rhombohedral LaAlO3 (R-3c)
functional: HSE06
calculated band gap: 5.32 eV
experimental value: band gap = 5.6 eV (single crystal, optical measurement)

AlO4N (P21)
functional: HSE06
calculated band gap: 5.19 eV

SnHg2Cu2Se5 (P1)
functional: r2SCAN+rVV10
calculated band gap: 0.36 eV

ScTm3S6 (C2/m)
functional: HSE06
remark: 4f levels left out
calculated band gap: 2.13 eV

AlPO4 (Pnma)
functional: DD-RSH-CAM
calculated band gap: 10.13 eV
experimental value: AlPO4 (phase not stated): optical gap = 8.1 eV

TiBiSiO5 (C2/c)
functional: r2SCAN+U+rVV10
calculated band gap: 0.83 eV

Fe2Ba2O5 (P1)
functional: HSE06
calculated band gap: 3.07 eV

NiSrF6 (R-3)
functional: HSE06
calculated band gap: 4.11 eV

Li4C3 (C2/m)
functional: HSE06
calculated band gap: 1.62 eV

GaF (P4/nmm), non-spin-polarized
functional: HSE06
calculated band gap: 1.37 eV

GaScCuO4 (R3m)
functional: r2SCAN+U
calculated band gap: 0.38 eV

VZrGe2 (Pbam), non-spin-polarized
functional: r2SCAN
calculated band gap: 0.00 eV